Simulation summary

trigonal YScAlN3 (P3m1, no. 156) | GW (G₀W₀@PBE) | calculated band gap: 1.01 eV
rorisite (CaFCl) (P4/nmm), +1.5% biaxial strain in the (001) plane | GGA-PBEsol | volume: 16.9 Å³ per atom [lab value: unstrained CaFCl (P4/nmm): volume 17.23 Å³/atom (diffraction)]